First-principles data

compound  symmetry  case  functional  remark  result  lab value
In2Al  No. 12  -  PET-OMAD-S (machine-learned potential)  -  lowest ω_opt(Γ) (< 0 if imaginary) 44.77 cm⁻¹  -
Nb4Se7S  P3m1  -  LDA  doubtful: it includes the strain energy of another functional's geometry  ΔH_f -0.90 eV per atom  -
InAsO4  No. 82  -  PBEsol  -  electron effective mass m* 0.51 m0  -
Au3Ag4  No. 71  -  r²SCAN+SOC  -  mean density of states in a window of roughly ±0.2 eV centred on E_F 0.230 states/eV per atom  -
SrZrPd2  P4/mmm  -1% biaxial strain in the (001) plane  r2SCAN  doubtful: the k-mesh, or the interpolation on it, may be too coarse; without LO-TO splitting  highest Γ-point phonon frequency 179 cm⁻¹  -
RuO2  P42/mnm  -  LDA  -  average volume per atom 10.1 Å³ per atom  volume = 10.46 Å³/atom (diffraction)
CoB  No. 194  -  revTPSS  -  average volume per atom 8.0 Å³ per atom  CoB (Pnma): volume = 7.86 Å³/atom (diffraction)
CdAgCu  I4mm  -  PBEsol  -  lowest ω_opt(Γ) (< 0 if imaginary) 120.4 cm⁻¹; ρ_ab (phonon-limited, 300 K) 4.297 μΩ-cm; c-axis electron-phonon resistivity at 300 K 5.381 μΩ-cm; λ_e-ph 0.290; electron MFP at 300 K 18.63 nm  -
Sc3Al2AgSe8  No. 160  -  r2SCAN  -  electron effective mass m* 0.26 m0  -
MgCN2  No. 166  [11-20] axis strained uniaxially by -0.8%  sX-LDA  -  calculated E_g^dir 5.178 eV  -
KYIn2I5Cl  No. 1  -  r2SCAN  -  hole effective mass (harmonic mean over directions) 1.329 m0; maximum zone-centre vibrational frequency of the computational cell 247.1 cm⁻¹; mixing energy relative to KYIn2Cl6 and KYIn2I6 in the R3 structure 0.327 meV atom⁻¹  -
LaCu2InO4  No. 164  -1.5% (0001) biaxial strain  r²SCAN+rVV10  -  elastic strain energy 3.542 meV atom⁻¹; average in-plane stress (tensile positive) -2.417 GPa  -
ordered MgTe0.2Se0.8  No. 71  -  r2SCAN  -  lowest ω_opt(Γ) (< 0 if imaginary) 64.83 cm⁻¹; average high-frequency dielectric constant 6.129; static refractive index n(0) averaged over directions 2.476  -
SrCu3Zn2  No. 191  -  PBEsol  -  ΔH_f -0.13 eV per atom  -
BaAgSi  P63/mmc  -  LDA  -  mean density of states in a window of roughly ±0.2 eV centred on E_F 0.834 states/eV per atom  -
BaCo2Cu  No. 8  -  r²SCAN+rVV10  -  mean density of states in a window of roughly ±0.4 eV centred on E_F 0.783 states/eV per atom; spin polarisation near the Fermi level -49.82 %; maximum local spin moment 1.716 μB  -